Calculated properties

1. C (#166), +1% uniaxial strain along [0001]: rVV10 volume 9.2 Å³/atom; vs experiment: unstrained C (Fd-3m): volume = 5.67 Å³/atom (diffraction)